| Crystal | Space group | Case | measured | Functional | Remark | Result |
|---|---|---|---|---|---|---|
| HfSiC2 | P3m1 | - | - | GGA-PBE | doubtful | orientationally averaged electronic relative permittivity ε_r,∞ 13.83; isotropically averaged refractive index n(λ → ∞) 3.719 |
| Mo4ZrHfN6 | R3 | +1.6% isotropic strain within the (0001) plane | - | GGA-PBE | - | strain perpendicular to the (0001) plane -0.787 % |
| ScPO4 | I-4 | - | ScPO4 (I41/amd): optical gap = 7.5 eV (powder, exciton peak in VUV luminescence excitation spectrum) | revPBE+D3(BJ)-ATM | - | calculated bandgap 5.25 eV |
| PbScAsI2 | P-6m2 | - | - | optB88-vdW | - | lowest zone-centre optic mode frequency (negative when imaginary) -93.36 cm-1 |